Simulation summary

Task: estimate the r2SCAN meta-GGA result for the (11-20) facet of trigonal Rh3Zn2Sb in P-3m1 (6.5 Å film).
Answer: nearest-neighbor distance averaged over all atoms 2.569 Å, z_max − z_min of the slab's atomic positions 4.627 Å and minimum atomic pair distance r_min 2.527 Å

Q: What does DFT (PBEsol) give for the (10-10) facet of hexagonal MnFeAs in P-62m (21.4 Å film)?
A: The electron work function is 4.3 eV.

Q: What does DD-RSH-CAM give for Ag on the Cu site in chalcopyrite CuAlTe2 (1 in 8)?
A: The calculated maximum gap around the Fermi energy is 2.266 eV and the calculated HOMO-LUMO gap is 2.266 eV.
In experiments on undoped CuAlTe2 (I-42d), the band gap is 2.06 eV.

Task: estimate the HSE03 result for Fe2N in P-31m.
Answer: largest on-site spin moment 3.079 μ_B
Measurements on Fe2N (Pbcn) find an ordered moment of 0.06 μB (for Fe, average moment per Fe).

Q: What does r2SCAN meta-GGA give for orthorhombic Y4CoGa3 in Pmm2?
A: The unit-cell edge length a is 4.137 Å, the length of lattice vector b is 4.162 Å and the length of lattice vector c is 10.60 Å.

Q: What does r2SCAN meta-GGA give for orthorhombic Ca2Ag in Pnma?
A: The DOS within ~0.4 eV of E_F is 0.764 states/eV per atom.

Q: What does HSE06 hybrid DFT give for the (010) facet of monoclinic TaPt2Se3Te3 in Cm (7.7 Å film)?
A: The calculated E_g (direct) is 0.459 eV.

Task: estimate the HSE06 hybrid DFT result for the (110) facet of cubic Cs2TiF6 in Fm-3m (9.5 Å film).
Answer: electron affinity 2.6 eV

Q: What does MS-B86bl give for the (10-10) surface of Zr6Al2P in P-62m (13.0 Å film) (remark: doubtful: it includes the strain energy of another functional's geometry)?
A: The surface energy is 1.9 J m⁻².

Q: What does r2SCAN meta-GGA give for Zn on the In site in hexagonal Sc3Pd2In3 in P-62m (1 in 9) (remark: doubtful: the average over energy may be far from the value at the Fermi level itself, and can even change the other way)?
A: The DOS within ~0.4 eV of E_F is 0.557 states/eV per atom.

Task: estimate the DFT-LDA result for W on the Mo site in hexagonal TiMoN2 in P63/mmc (1 in 8).
Answer: DOS within ~0.4 eV of E_F 0.418 states/eV per atom

Q: What does HISS give for monoclinic Pd3TeSe3 in Cm?
A: The V/N is 20 Å³/atom.

Q: What does PET-OMat-S (machine-learned potential) give for a neutral vacancy on the B sublattice in tetragonal InGaB2N4 in I-42m (32-atom cell, from the pure elements)?
A: The ΔE_f is 5.6 eV.

Task: estimate the r²SCAN+SOC result for the (110) facet of cubic LaAgZn2 in Fm-3m (12.1 Å film).
Answer: DOS within ~0.2 eV of E_F 0.537 states/eV per atom

Task: estimate the r2SCAN meta-GGA result for a neutral vacancy on the Al sublattice (next to 8 Al, 2 Cu and 2 Ta) in monoclinic TaMoCuAl8 in Cm (33-atom cell).
Answer: DOS within ~0.4 eV of E_F 0.300 states/eV per atom

Task: estimate the PET-OMAD-S (machine-learned potential) result for Ca on the K site in tetragonal CsKIn2Pb2 in P4mm (1 in 4).
Answer: ΔE_sub -0.4 eV

Task: estimate the r²SCAN+rVV10 result for the (11-20) surface of RbKZn2P2 in P-3m1 (10.1 Å film).
Answer: electron affinity 2.3 eV

Task: estimate the PET-OMat-S (machine-learned potential) result for orthorhombic Ir4Ni2Pd3 in Immm.
Answer: isotropic aggregate V_S 2.495 km/s and elastic Debye temperature θ_D 345.0 K

Task: estimate the HSE06 hybrid DFT result for triclinic KGeTe3 in P-1 (remark: doubtful).
Answer: m_h* (harmonic average over directions) 0.677 m_e

Task: estimate the PET-OMAD-S (machine-learned potential) result for orthorhombic Hf3Ti2In in Cmmm (remark: without LO-TO splitting).
Answer: top zone-centre optical mode 202 cm-1

Task: estimate the DD-RSH-CAM result for Hf on the Sc site in monoclinic ScVO4 in C2/c (1 in 4).
Answer: total spin magnetic moment of the cell 1 μ_B

Q: What does mTASK give for N substituting for O (site 8 of 9) in La4Y2O9 in P1 (1 in 18)?
A: The total spin magnetic moment of the cell is 1 μ_B and the largest on-site spin moment is 0.602 μ_B.

Q: What does r2SCAN meta-GGA give for tetragonal HfGaAl in P4/nmm?
A: The unit-cell edge length a is 3.863 Å, the length of lattice vector c is 6.962 Å, the crystal density is 8.796 g/cm3, the nearest-neighbor distance averaged over all atoms is 2.701 Å and the minimum atomic pair distance r_min is 2.697 Å.

Q: What does PET-OMat-S (machine-learned potential) give for a neutral vacancy on the Si sublattice in hexagonal YAuSi in P63mc (24-atom cell, from the pure elements)?
A: The ΔE_f is 1.7 eV.

Task: estimate the HSE06 hybrid DFT result for the (100) facet of tetragonal Mg7InSn2 in I4/mmm (7.2 Å film).
Answer: electron work function 3.9 eV

Q: What does PET-OMat-S (machine-learned potential) give for HfSiSe4 in I41/a?
A: The B_0 is 78 GPa.

Task: estimate the PET-OMAD-S (machine-learned potential) result for orthorhombic Pd5Ag3 in Amm2.
Answer: formation energy from the elements 0.0 eV/atom

Q: What does DFT (PBEsol) give for Si on the Al site (4-fold site) in hexagonal Ba4CaInAl5 in P-6m2 (1 in 20)?
A: The ΔE_sub is -0.3 eV.

Q: What does HSEsol give for the (110) surface of YSc2Pd3 in P4/mmm (9.4 Å film)?
A: The electron work function is 3.4 eV.

Task: estimate the r2SCAN meta-GGA result for the (110) facet of tetragonal AgCu3 in P4/mmm (7.6 Å film) (remark: doubtful).
Answer: DOS within ~0.2 eV of E_F 0.242 states/eV per atom

Task: estimate the EAM (force field) result for the (001) facet of monoclinic Pd3Au8 in C2/m (9.9 Å film).
Answer: surface energy 1.4 J m⁻²

Task: estimate the PBEsol+D3(BJ) result for the (100) facet of tetragonal BaZnAlSi2 in I-4m2 (6.7 Å film).
Answer: calculated bandgap energy 0.0 eV